Simulation summary

Bromine at the selenium position in orthorhombic ordered Hg0.75Zn0.25S0.5Se0.5 [Pmm2] (on 1 of 8 sublattice sites) was studied in vdW-DF3-opt1 (remark: doubtful), where its substitutional energy equals -0.30 eV.

Within r2SCAN+rVV10, a neutral vacancy on the cerium sublattice in cubic Ce4Rh12Si [Im-3m] (cell size N_atoms = 34) is found to have a DOS within ~0.4 eV of EF of 0.971 states/eV per atom.

Gold at the zinc position (site 1 of 3) in tetragonal YbZn11 [I41/amd] (on 1 of 22 sublattice sites) was studied in MACE-MPA-0 (machine-learned potential), where its substitutional energy equals -0.54 eV.

Within PBEsol, a neutral vacancy on the phosphorus sublattice in tetragonal AuPSr [I-4m2] (cell size N_atoms = 30) is found to have a DOS within ~0.4 eV of EF of 0.243 states/eV per atom.

Within MACE-MPA-0 (machine-learned potential), C substituting for O (next to 2 Sb) in Ba3AlSb2O9 [P-3m1] (1 in 18) is found to have a substitutional energy of 6.61 eV.

Within mBEEF, fluorine at the oxygen position in monoclinic Cu2GeO4 [C2/c] (on 1 of 16 sublattice sites) is found to have a calculated max. energy gap near EF of 0.886 eV and a calculated gap between the highest occupied and lowest unoccupied levels of 0.000 eV.

Se substituting for S (site 2 of 3) in La3AgSnS7 [P63] (1 in 14) was studied in HSE06, where its unit-cell parameter a equals 10.48 Å, its cell length c equals 6.075 Å, its average distance from the dopant site to its nearest neighbor equals 2.518 Å and its lattice volume change on a per-atom basis equals 0.814 %.

Within HSE06, zirconium at the calcium position in cubic antiperovskite Ca3GeO (on 1 of 21 sublattice sites) (remark: doubtful: it includes the strain energy of another functional's geometry) is found to have a substitutional energy of 1.89 eV.

Within PBEsol+U, oxygen at the fluorine position in cubic CrF6La [Fm-3m] (on 1 of 24 sublattice sites) is found to have a total spin magnetic moment of the cell of 11 μB and a maximum spin magnetic moment on a single atom of 2.817 μB.

Within r²SCAN, Ru substituting for Ta in beta-TaNO [P21/c] (1 in 8) is found to have a unit-cell parameter a of 4.992 Å, a lattice constant b of 5.019 Å, a cell length c of 5.176 Å, an average distance from the dopant site to its 7 nearest neighbors of 2.073 Å and a lattice volume change on a per-atom basis of -0.715 %.

Within optB86b-vdW, orthorhombic Cr4Ni [Fmmm] is found to have a DOS within ~0.2 eV of EF of 0.913 states/eV per atom.

Within PBEsol, the (001) surface of tetragonal ordered Ta0.8Nb0.2C [I4/m] (8.9-Å-thick slab) is found to have a work function Φ of 3.58 eV.

A film with its surfaces parallel to the (11-20) planes of KPZn (thickness ≈ 8 Å, Rb substituted for the outermost K) was studied in HSE06, where its calculated Eg^dir equals 2.045 eV.

Within EV93, zirconium at the calcium position (next to 6 Ga and 2 Ni) in triclinic Ca3Ga3Ni [P-1] (on 1 of 12 sublattice sites) is found to have a DOS within ~0.4 eV of EF of 0.650 states/eV per atom.

The (10-11) surface of Pt2Sn3 [R-3c] (11.1 Å film) was studied in LDA, where its work function Φ equals 4.47 eV.

orthorhombic La3PSe2 [Immm] was studied in PET-OMat-S (machine-learned potential), where its compression modulus equals 67 GPa.

Within mBEEF, RaPtBr6 [R-3m] (remark: doubtful) is found to have an electron band mass of 0.48 m_e.

In substituting for Zn in Sr3Pt7Zn2 [C2/m] (1 in 6) was studied in PBEsol, where its substitutional energy equals 0.37 eV.

tetragonal ordered HgSn0.5Si0.5As2 [I-4] was studied in PBEsol, where its compression modulus equals 60 GPa.

The (11-20) surface of trigonal CoIrLaO6 [P312] (5.0-Å-thick slab) was studied in r2SCAN+rVV10, where its calculated E_gap equals 0.98 eV.

cubic MgTe [F-43m] was studied in r2SCAN+D3(BJ)-ATM, where its calculated max. energy gap near EF equals 3.177 eV and its calculated gap between the highest occupied and lowest unoccupied levels equals 3.177 eV. As measured, MgTe (F-43m) has a band gap of 3.5 eV (quoted in the Experimental column of Table 1).

Within HISS, the (11-20) surface of rhombohedral O4SrU (3.9-Å-thick slab) is found to have an ionization energy of 6.24 eV.

Within r²SCAN, monoclinic La5Pt2 [C2/c] is found to have a V/N of 31.5 Å³ per atom.

Within MACE-MPA-0 (machine-learned potential), the (110) surface of B1 NpSe (6.0-Å-thick slab) is found to have a surface energy γ of 1.06 J m⁻².

orthorhombic Mg4SnTe5 [Imm2] was studied in PBEsol, where its V/N equals 35.3 Å³ per atom.

The (100) surface of tetragonal SiTi2 [I4/mcm] (9.1-Å-thick slab) was studied in r²SCAN, where its surface energy γ equals 2.86 J m⁻².

The (10-10) surface of trigonal ordered YPt2In0.5Al0.5 [P-3m1] (11.5-Å-thick slab) was studied in r²SCAN, where its mean NN distance equals 2.678 Å, its slab thickness d between the centres of the outermost atoms equals 10.09 Å and its smallest interatomic separation equals 2.556 Å.

Molybdenum at the niobium position in tetragonal GaNbO4 [I-4] (on 1 of 4 sublattice sites) was studied in N12-SX, where its calculated max. energy gap near EF equals 3.418 eV, its calculated gap between the highest occupied and lowest unoccupied levels equals 2.666 eV, its total spin magnetic moment of the cell equals 1 μB and its maximum spin magnetic moment on a single atom equals 0.721 μB.

The (110) surface of tetragonal Ta2VW3 [P4/mmm] (4.5-Å-thick slab) was studied in HSE12s, where its DOS within ~0.2 eV of EF equals 1.018 states/eV per atom.

Within r²SCAN, lanthanum at the yttrium position in hexagonal AuO2Y [P63/mmc] (on 1 of 8 sublattice sites) is found to have a substitutional energy of 0.53 eV.

Within HSE06, the (110) surface of full-Heusler HfPd2Sn (9.2-Å-thick slab) is found to have a work function Φ of 4.26 eV.

Within HISS, the (001) surface of Ag2TlAsS4 [I222] (12.1 Å film) is found to have a calculated E_gap of 2.45 eV.